DFT results

When the (110) surface of Mg5Rh2Pt4Tl (space group P4/mmm) is calculated with r2SCAN meta-GGA (remark: on (110), S nearest to Rh, H to Pt), the dissociation barrier of adsorbed H<sub>2</sub>S (r2SCAN) is 0.04 eV and the H<sub>2</sub>S dissociation TS energy (r2SCAN) is -0.8 eV.
When the (001) surface of VW<sub>4</sub>Ge<sub>2</sub>Si (space group I4/mcm, No. 140) is calculated with DFT (PBEsol), the γ<sub>surf</sub> is 2.36 J/m^2.
When cubic SrZrO3 (space group Pm-3m) is calculated with r2SCAN meta-GGA, the magnetic moment per atom is 0.00 Bohr magnetons per atom.
We ran r2SCAN meta-GGA on Hf<sub>2</sub>WC<sub>3</sub> (space group P6<sub>3</sub>/mmc, No. 194) and found that its ΔH<sub>f</sub> is -0.77 eV atom⁻¹.
When YRu<sub>4</sub>Ge<sub>2</sub> (space group P4<sub>2</sub>/mnm, No. 136) is calculated with r2SCAN meta-GGA (remark: the magnetic order is undecided), the largest atomic magnetic moment is 0.08 μB, the saturation magnetization is 0.03 T, the absolute value of the spin polarization at E<sub>F</sub> is 11 % and the energetic preference for ferromagnetism over the lowest-lying alternative ordering is 0.0 meV per magnetic atom.
When Ir5HgSn6 (space group P-3m1) is calculated with r2SCAN meta-GGA, the modulus of rigidity (G) is 46 GPa and the elastic modulus is 123 GPa.
When ruthenium diboride (RuB<sub>2</sub>) (space group P6<sub>3</sub>/mmc, No. 194) is calculated with r2SCAN meta-GGA, the modulus of rigidity (G) is 189 GPa and the elastic modulus is 471 GPa. In the lab, RuB2 (Pmmn) shows a Young's modulus of 366 GPa (polycrystal, nanoindentation).
When Nb<sub>14</sub>CoAl<sub>6</sub>C<sub>7</sub> (space group P6<sub>3</sub>/m, No. 176) (NM calculation) is calculated with r2SCAN meta-GGA, the crystallographic density D<sub>x</sub> is 6.58 g cm⁻³, the atomization energy per atom is 6.57 eV atom⁻¹ and the total density of states (TDOS) at E<sub>F</sub> is 0.484 per eV per atom.
When the (101) surface of Al3SbP2 (space group P-4m2) is calculated with r2SCAN+rVV10 (remark: may be polar), the γ<sub>surf</sub> is 1.12 J/m^2.
We ran r2SCAN meta-GGA on V<sub>4</sub>Mn<sub>3</sub>Co (space group R-3m, No. 166) and found that its crystallographic density D<sub>x</sub> is 7.30 g cm⁻³, its atomization energy per atom is 4.28 eV atom⁻¹ and its total density of states (TDOS) at E<sub>F</sub> is 0.415 per eV per atom.
When BaIrGe3 (space group I4mm) is calculated with r2SCAN meta-GGA, the modulus of rigidity (G) is 48 GPa and the elastic modulus is 122 GPa.
When rutile iridium oxide is calculated with r2SCAN meta-GGA, the crystallographic density D<sub>x</sub> is 11.70 g cm⁻³, the energy relative to the most stable decomposition products is -246 meV/atom, the atomization energy per atom is 5.22 eV atom⁻¹ and the total density of states (TDOS) at E<sub>F</sub> is 0.47 per eV per atom. In experiments on it, the density is 11.7 g/cm³ (tetragonal, 298 K) and the cohesive energy is 4.6736 eV per atom (tetragonal, 0 K).
When AgAuSc<sub>2</sub>O<sub>4</sub> (space group P-6m2, No. 187) is calculated with r2SCAN meta-GGA, the B<sub>0</sub> is 143 GPa.
We ran r2SCAN meta-GGA on Cu<sub>3</sub>Ga<sub>4</sub>Al<sub>7</sub>O<sub>18</sub> (space group C2/m, No. 12) and found that its cell volume per atom is 10.0 A^3/atom.
We ran r2SCAN meta-GGA on AlTa<sub>2</sub>O<sub>6</sub> (space group Cmmm, No. 65) and found that its cell volume per atom is 10.7 A^3/atom.
When the (001) surface of LiMgOF (space group P4/nmm, No. 129) is calculated with r2SCAN meta-GGA, the E<sub>vac</sub> − E<sub>VBM</sub> is 5.36 eV.